According to DFT-HSE06, Pb2SSe [P3m1] has a computed bandgap energy of 0.28 eV. Experimentally, PbS0.5Se0.5 (alloy, Fm-3m) has a band gap of 0.33 eV (300 K).
At the DFT-PBEsol level, orthorhombic GaAlPN [No. 25] shows an a of 3.487 Å, a unit-cell parameter b of 3.530 Å and a unit cell dimension c of 4.895 Å.